First-principles data

- PtTi (Pnma): LDA (VWN) density of states within about 0.4 eV of the Fermi level 0.901 states/eV per atom
- NaCuZrSe3 (Cmcm), on the lattice of NaCuZrS3: GGA-PBEsol density of states within about 0.4 eV of the Fermi level 0.109 states/eV per atom
- Mg5 O6 Ta1 (C2/m): GGA-PBEsol (remark: doubtful: a missing or small moment may come from starting with too little spin, or none) density of states within about 0.4 eV of the Fermi level 0.538 states/eV per atom, shear modulus (Hill average) 30.30 GPa, Young's modulus (Hill average) 85.20 GPa
- Ag1 La4 S7 (C2/m): HSE density of states within about 0.4 eV of the Fermi level 0.035 states/eV per atom
- O17 Ti9 (P-1), biaxially strained by -2% in the (010) plane: r2SCAN+D3(BJ)-ATM density of states within about 0.4 eV of the Fermi level 0.472 states/eV per atom, energy relative to the unstrained cell 10.01 meV/atom, mean in-plane stress, positive in tension -8.002 GPa
- Ge3 Ni5 Pt3 Si5 (Cm), at a pressure of 9 GPa: HISS density of states within about 0.4 eV of the Fermi level 0.211 states/eV per atom
- Hf1 Hg3 Mn2 (P4/mmm): r²SCAN density of states within about 0.4 eV of the Fermi level 0.579 states/eV per atom, highest zone-centre vibration of the computed cell 173.5 cm⁻¹, largest spin moment on one atom 4.324 μB
- As1 Sb1 Y1 (P4/nmm): PBEsol+SOC density of states within about 0.4 eV of the Fermi level 0.601 states/eV per atom
- Ag2 La5 Sn1 (I4/mcm): GGA-PBEsol density of states within about 0.4 eV of the Fermi level 1.336 states/eV per atom, shear modulus (Hill average) 16.05 GPa, Young's modulus (Hill average) 43.09 GPa, elastic constant C11 67.98 GPa, elastic constant C12 39.30 GPa, elastic constant C13 34.11 GPa
- Ge7 Pb3 Sn6 (Pm), at a pressure of 2 GPa: r²SCAN density of states within about 0.4 eV of the Fermi level 0.175 states/eV per atom
- Hf1 Ta2 W8 (C2/m), -0.75% uniaxial deformation along [001]: HSE density of states within about 0.4 eV of the Fermi level 0.431 states/eV per atom, energy relative to the unstrained cell 0.887 meV/atom, uniaxial stress, positive in tension -2.211 GPa
- Ta2Se8ICl (P1), on the lattice of Ta2Te8ICl: DFT-LDA density of states within about 0.4 eV of the Fermi level 0.519 states/eV per atom
- S10 V4 Zr1 (P-3m1), biaxially strained by -1% in the (0001) plane: r2SCAN+rVV10 density of states within about 0.4 eV of the Fermi level 0.459 states/eV per atom, spin polarisation near the Fermi level 81.80 %, largest spin moment on one atom 1.203 μB, energy relative to the unstrained cell 2.282 meV/atom, mean in-plane stress, positive in tension -1.847 GPa
- B5 In1 P3 Sb3 (P3m1): r2SCAN-L density of states within about 0.4 eV of the Fermi level 0.147 states/eV per atom
- O4 V2 Zn1 (I4₁/amd), at a pressure of 2 GPa: GGA-PBEsol density of states within about 0.4 eV of the Fermi level 0.611 states/eV per atom, largest spin moment on one atom 1.523 μB; vs experiment: O4 V2 Zn1 (I41/amd) at ambient pressure: ordered moment 0.65 μB (for V, 1.8 K, neutron powder diffraction)
- Re3 Te8 V1 (R-3m): SCAN+rVV10 density of states within about 0.4 eV of the Fermi level 0.667 states/eV per atom